{"formula": "Si₃Sn", "sg": "P-6m2, No. 187", "xc": "GGA-PBEsol", "bulk modulus [GPa]": 74}
{"formula": "RuSn₃Sr", "sg": "I4mm, No. 107", "xc": "r²SCAN", "atomic volume [Å^3/atom]": 26}
{"formula": "NiAs-type ScTe", "sg": "P63/mmc", "xc": "OFR2", "D(E) averaged from about 0.2 eV below to about 0.2 eV above EF [states/eV per atom]": 0.731, "average electron speed at the Fermi level [10⁵ m/s]": 3.525}
{"formula": "CuO₃Sr₂", "sg": "Immm, No. 71", "case": "+1% biaxial strain in the (010) plane", "xc": "GGA-PBEsol", "remark": "without LO-TO splitting", "highest Γ-point phonon frequency [cm^-1]": 543}
{"formula": "NbO₄Sr₂", "sg": "I4/mmm, No. 139", "case": "+2% uniaxial strain along [110]", "xc": "HSE", "D(E) averaged from about 0.2 eV below to about 0.2 eV above EF [states/eV per atom]": 0.280, "energy difference ΔE with respect to the unstrained lattice [meV atom⁻¹]": 2.058, "axial stress under uniaxial loading (tensile positive) [GPa]": 2.299}
{"formula": "chalcostibite CuS₂Sb", "case": "-1.6% uniaxial strain along [010]", "xc": "RS-DDH", "theoretical smallest direct gap [eV]": 1.623, "measured": "unstrained CuS2Sb (Pnma): smallest direct gap 1.45 eV (powder, diffuse reflectance)"}
{"formula": "B2AsP", "sg": "P-4m2", "case": "1 + 1 superlattice", "xc": "BLYP", "static dielectric constant": 9}
{"formula": "Be₃CdS₃Se", "sg": "Pmm2, No. 25", "xc": "HSE", "theoretical smallest direct gap [eV]": 3.618}
{"formula": "Al₃Au₄Ti", "sg": "P4/mmm, No. 123", "xc": "HSE", "formation energy per atom [eV/atom]": -0.4}
{"formula": "GeIrTi", "sg": "P-6m2, No. 187", "case": "+1.5% uniaxial strain along [0001], other dimensions held", "xc": "r²SCAN", "remark": "without LO-TO splitting", "highest Γ-point phonon frequency [cm^-1]": 258}
{"formula": "MgPtTe", "sg": "F-43m, No. 216", "xc": "GGA-PBEsol", "softest optical mode frequency at q = 0 (negative if unstable) [cm^-1]": 99.21, "electron-phonon coupling strength λ": 0.200, "electron mean free path at 300 K [nm]": 13.31}
{"formula": "AsGa₄Sb₃", "sg": "Pmm2, No. 25", "case": "on the lattice of In4AsSb3", "xc": "OFR2", "theoretical electronic band gap [eV]": 0.0, "measured": "unstrained GaAs0.25Sb0.75 (alloy, F-43m): band gap 0.68 eV (polycrystal, 300 K, optical)"}
{"formula": "AuCsSe₂Te", "sg": "C2/c, No. 15", "xc": "OFR2", "hole effective mass (harmonic mean over directions) [mₑ]": 0.521}
{"formula": "cubic HfO₇V₂", "sg": "Pa-3, No. 205", "xc": "HSE", "theoretical smallest direct gap [eV]": 4.144}
{"formula": "VNiIrPt", "sg": "Pmmm", "xc": "r2SCAN+rVV10", "total magnetic moment per atom [μB/atom]": 0.3}
{"formula": "FeLiO₆Zr₂", "sg": "R3, No. 146", "xc": "HSE", "total magnetic moment per atom [μB/atom]": 0.5}